Ba3Cr2O8 in R-3m, W atom occupying a Cr lattice site, 1 in every 4 substituted; PBEsol; density of electronic states g(E) within roughly 0.4 eV on either side of the Fermi level: 0.296 states/eV per atom; spin polarization near the Fermi level: 99.12 %; total spin moment ms of the cell: 4 Bohr magnetons; maximum local spin moment: 1.056 Bohr magnetons
rhombohedral La2CoMnO6, (11-20) slab, 5.5 Å thin film; HSE06; maximum local spin moment: 3.325 Bohr magnetons
hcp Ni in P6_3/mmc, Nb substitutional, 1 in every 36 substituted; PBEsol (remark: doubtful); total spin moment ms of the cell: 18.56 Bohr magnetons
AuInTe2 in I-42m; HSE06; computed Eg: 1.84 eV
Hg2MnTcF12 in C2/m; HSE06+D3(BJ) (remark: doubtful: the cells may be in different spin or electronic states, so their differences needn't come from the stated change); computed Eg: 1.06 eV
Zr2ZnAl, (010) film, about 8 Å thick (on the ordered crystal's own axes), with Sn for the outermost Al; r2SCAN; density of electronic states g(E) within roughly 0.2 eV on either side of the Fermi level: 0.973 states/eV per atom
Y3TiGa12 in P4/mmm, neutral N interstitial defect, calculated in a cell of 32 atoms; LDA; density of electronic states g(E) within roughly 0.4 eV on either side of the Fermi level: 0.415 states/eV per atom
TiNb2Ru3 in P4/mmm; PET-MAD-S 1.6 (machine-learned potential); Voigt–Reuss–Hill shear modulus: 63.68 GPa; aggregate Young's modulus Y (VRH): 170.7 GPa; C11: 272.0 GPa; C12: 113.9 GPa; C13: 144.0 GPa; C33: 260.1 GPa
ScAuSn in P6_3mc, (10-10) slab, 11.8 Å thin film; PBEsol; WF: 4.64 eV
MgZrSb2 in P-3m1, (10-10) surface, 3.5 Å film; r2SCAN; computed Eg: 0.00 eV
VZrCN in R-3m, neutral Zr-on-vanadium antisite defect, supercell size: 32 atoms, reference: pure elements; PBEsol; E_f: -1.43 eV
Hf5Fe4Ga in P4/mmm, (110) surface, 8.8 Å film; PET-OMat-S (machine-learned potential); surface energy: 1.88 J/m2
In5NAs3Sb in R3m, Si atom occupying a Sb lattice site, 1 in every 4 substituted; HSE06; energy of substitution: 0.77 eV
CaMgYZn, (110) film, thickness ≈ 10 Å, Sc substituted for the outermost Ca; r2SCAN (remark: doubtful); density of electronic states g(E) within roughly 0.2 eV on either side of the Fermi level: 1.021 states/eV per atom
YAuSi in P-6m2; HSE06 (remark: doubtful: it includes the strain energy of another functional's geometry); enthalpy of formation: -0.89 eV per atom
Ru2B3 in P6_3/mmc, Au atom occupying a Ru lattice site, 1 in every 16 substituted; r2SCAN; density of electronic states g(E) within roughly 0.4 eV on either side of the Fermi level: 0.223 states/eV per atom
Ti6PdAu in Pm-3, neutral vacancy on the Ti sublattice, calculated in a cell of 32 atoms; r2SCAN; density of electronic states g(E) within roughly 0.4 eV on either side of the Fermi level: 1.176 states/eV per atom
ZrAuIn in F-43m; PBEsol; cell volume per atom: 22.0 Å3/atom
Mg3Cd3S2Te4 in P1; r2SCAN; unit-cell edge length a: 4.462 Å; b lattice parameter: 8.891 Å; unit-cell parameter c: 9.731 Å
Zr4TiIn5 in P4/mmm, (110) slab, 4.4 Å thin film; HSE06 (remark: doubtful: it includes the strain energy of another functional's geometry); surface energy: 1.43 J/m2
Sc3SnO in P4/mbm, (100) slab, 12.3 Å thin film; PBEsol; density of electronic states g(E) within roughly 0.2 eV on either side of the Fermi level: 0.966 states/eV per atom
Ca4Bi2Sb in I-42d; r2SCAN; density of electronic states g(E) within roughly 0.4 eV on either side of the Fermi level: 0.582 states/eV per atom
MgZn3O4 in C2/m; HSE06; computed Eg: 3.14 eV; vs measured: MgZn3O4 (alloy, P63mc): band gap = 3.83 eV (film, optical absorption)
Pb4SSe3 in P2_1/m, (100) slab, 8.6 Å thin film; HSE06; computed minimum vertical band gap: 1.791 eV